1. tetragonal Ta4Cr3 (No. 139): hybrid DFT (HSE06) frequency of the lowest Γ-point optical mode (negative values denote imaginary frequencies) -56.69 cm-1
2. CuPt-ordered InAlP2 (R3m), -3% biaxial strain in the (0001) plane, other dimensions held: PBEsol+D3 computed E_gap 0.97 eV; vs lab value: In0.5Al0.5P (zincblende random alloy, F-43m): smallest direct gap 2.6 eV (film, low-temperature optical absorption)
3. Na2H2I3Br (Fmm2): PET-OMat-S (machine-learned potential) (remark: without LO-TO splitting) highest Γ-point phonon frequency 1072 cm-1
4. monoclinic ordered PtSi0.75Ge0.25 (No. 6), -3% uniaxial deformation along [001], cell otherwise fixed: PET-MAD-S 1.6 (machine-learned potential) (remark: without LO-TO splitting) highest Γ-point phonon frequency 394 cm-1
5. trigonal Ag3In2 (No. 164): hybrid DFT (HSE06) electronic density of states near the Fermi level (within about 0.2 eV) 0.232 states/eV per atom
6. trigonal HfSSe (No. 164): r²SCAN+rVV10 a-axis lattice constant 3.690 angstrom, c 12.10 angstrom, ρ 6.740 g/cm^3, mean NN distance 2.584 angstrom; vs lab value: a = 3.694 Å (CdI2 type)
7. tetragonal Ga4BAs5 (No. 119): PET-OMat-S+D3(BJ) (machine-learned potential) frequency of the lowest Γ-point optical mode (negative values denote imaginary frequencies) 55.88 cm-1
8. GeBiTe3 (R-3): DFT (LDA) computed E_gap 0.28 eV
9. tetragonal Ga7PSb6 (No. 119): SOGGA11 average volume per atom 27.6 Å3/atom
10. orthorhombic BaSrPdAg (No. 38), biaxial ε∥ = -2%, (001) plane: DFT (r2SCAN) distance from Sr to its farthest first-shell neighbor 3.625 angstrom, strain component in the direction normal to (001) 2.097 %
11. tetragonal ZnPt5P (No. 123): DFT (r2SCAN) computed E_gap 0.00 eV
12. LaNi2Si2 (I4/mmm): DFT (LDA) electronic density of states near the Fermi level (within about 0.2 eV) 0.796 states/eV per atom